Simulation summary

Formula; Symmetry; System; Theory; Remark; Result; experiment
CuNbSi; P4/nmm, tetragonal; -; r2SCAN; -; volume 13.9 Å³/atom; -
AgSbO3; C2/m, monoclinic; -; r2SCAN; -; "mass density 6.52 g/cc; formation energy with respect to competing phases 14 meV atom⁻¹; atomisation energy per atom 3.93 eV per atom"; -
YZrAsS; R3m; -; PBEsol; -; volume 20.1 Å³/atom; -
Cu2InAlSeS3; P1; -; r2SCAN; -; "ionisation energy of a hydrogen-like donor 26.8 meV; orbit radius of a donor electron in the hydrogenic model 27.5 Å; static permittivity εs in the screened Coulomb potential of a point charge 9.7"; -
IrSn2Sb; Cmce; -; r2SCAN; -; magnetic moment per atom 0.00 μ_B/atom; -
Rh3SrO6; C2/m, monoclinic; -; r2SCAN; -; formation energy -1.39 eV per atom; -
ScTi3N2; P63/mmc; -; r2SCAN; -; incompressibility 170 GPa; -
Hf2ScHgN2; P63/mmc, hexagonal; -; r2SCAN; -; formation energy -1.44 eV per atom; -
Fe3Al3Si2; P1; (10-1) surface; r2SCAN; on the first side of (10−1), N next to Al, H to Al and Fe; DFT-r2SCAN energy of side-by-side NH3 dissociation products -1.23 eV; -
(101)-oriented Ga2BeSm2O7 surface; P-421m, tetragonal; -; r2SCAN; -; γ_surf 1.19 J/m²; -
(0001)-oriented 2H-NbTe2 surface; -; -; r2SCAN+rVV10; -; γ_surf 0.19 J/m²; -
BiMg2O6P; Cmcm, orthorhombic; -; r2SCAN+rVV10; -; magnetic moment per atom 0.00 μ_B/atom; -
MoW3Sn4Ti6O32; P1, triclinic; -; r2SCAN; -; formation energy -2.52 eV per atom; -
VTiC2; P63/mmc, hexagonal; -; r2SCAN; -; incompressibility 281 GPa; -
AlKSiO4; I-4, tetragonal; -; HSE06; -; calculated Eg 6.45 eV; -
Al5Mg2Ba2LiN8; P-1, triclinic; -; HSE06; -; calculated Eg 3.58 eV; -
MnCo2Ge; Imm2, orthorhombic; -; r2SCAN; -; magnetic moment per atom 1.64 μ_B/atom; MnCo2Ge (L21, Fm-3m): saturation moment per atom 1.28 μB (spontaneous magnetisation at 4.2 or 5 K)
InZnGeN3; P21, monoclinic; -; r2SCAN; -; ε∞ (r2SCAN) 6.26; -
TiScMnO4; Imma, orthorhombic; -; r2SCAN; -; "largest atomic magnetic moment 3.99 μB; saturation magnetisation μ_0M_s 0.00 T; energy change from FM to the most stable non-FM ordering -33 meV per magnetic atom"; -
NbInO2; P-6m2, hexagonal; -; r2SCAN+rVV10; -; formation energy -2.10 eV per atom; -
Al2O3; C2/c, monoclinic; -; r2SCAN; -; volume 9.2 Å³/atom; Al2O3 (R-3c): volume 8.50 Å³/atom (diffraction)
Al16Mg8O31; R3m, rhombohedral; -; r2SCAN; -; incompressibility 190 GPa; -
Ca7AgGe7PF48; R3, rhombohedral; -; r2SCAN; -; "energy gain upon hole self-trapping 1.24 eV; position of the hole polaron level relative to the valence band edge 2.57 eV"; -
La3NdO6; Ia-3; -; HSE06; 4f levels left out; "calculated smallest valence-to-conduction band separation at the same k-point 4.92 eV; calculated E_gap with SO coupling 4.70 eV"; -